DFT results

LaI3 [P63/m]; PBE; second-order elastic constant C33 40.24 GPa; second-order elastic constant C44 17.75 GPa; ν_VRH 0.281; aggregate compressional wave velocity VP 2.119 km/s; vt (polycrystal) 1.170 km/s; ΘD (elastic) 112.2 K
RbO3Cl [R3m]; PBEsol; second-order elastic constant C33 14.88 GPa; second-order elastic constant C44 11.28 GPa; ν_VRH 0.253; aggregate compressional wave velocity VP 3.013 km/s; vt (polycrystal) 1.732 km/s; ΘD (elastic) 221.6 K
defect chalcopyrite Ga2CdTe4; PBEsol; second-order elastic constant C33 47.37 GPa; second-order elastic constant C44 25.33 GPa; ν_VRH 0.260; aggregate compressional wave velocity VP 3.059 km/s; vt (polycrystal) 1.742 km/s; ΘD (elastic) 182.7 K
TlNi2S2 [I4/mmm]; PBEsol; second-order elastic constant C33 65.09 GPa; second-order elastic constant C44 16.30 GPa; ν_VRH 0.342; aggregate compressional wave velocity VP 3.377 km/s; vt (polycrystal) 1.655 km/s; ΘD (elastic) 213.8 K; vs measured: Debye temperature = 197 K (ThCr2Si2-type tetragonal, single crystal, calorimetric, specific heat at 1 T)
alpha-CsHF2 [I4/mcm]; PBEsol; second-order elastic constant C33 40.66 GPa; second-order elastic constant C44 6.62 GPa; ν_VRH 0.331; aggregate compressional wave velocity VP 2.882 km/s; vt (polycrystal) 1.450 km/s; ΘD (elastic) 184.9 K
2H-Si, +2% biaxial strain in the (0001) plane; PBEsol; second-order elastic constant C33 198.6 GPa; second-order elastic constant C44 47.21 GPa; energy relative to the unstrained structure 10.89 meV atom⁻¹; mean in-plane normal stress in the tension-positive convention 4.231 GPa; ν_VRH 0.206; aggregate compressional wave velocity VP 8.430 km/s; vs measured: unstrained Si (Fd-3m): Poisson's ratio = 0.22 (298 K), longitudinal speed of sound = 9.04 km/s
rutile GeO2, -0.75% biaxial strain in the (001) plane; PBEsol; second-order elastic constant C33 531.0 GPa; second-order elastic constant C44 146.1 GPa; energy relative to the unstrained structure 1.281 meV atom⁻¹; mean in-plane normal stress in the tension-positive convention -2.806 GPa; ν_VRH 0.268; aggregate compressional wave velocity VP 8.252 km/s; vs measured: unstrained GeO2 (rutile structure, P42/mnm): C33 = 599.4 GPa (298 K), C44 = 161.5 GPa (298 K); unstrained GeO2 (rutile, P42/mnm): longitudinal speed of sound = 8.56 km/s (298 K); unstrained GeO2 (tetragonal, P42/mnm): Poisson's ratio = 0.26
Al3CuAg [P3m1]; PBEsol; second-order elastic constant C33 186.0 GPa; second-order elastic constant C44 28.33 GPa; intraband plasma frequency ωp (isotropic average) 6.005 eV; ab-plane unscreened plasma frequency 6.173 eV; ωp ∥ c 5.655 eV; mean ρ0 × λ over crystal directions 12.94 10⁻¹⁶ Ω m²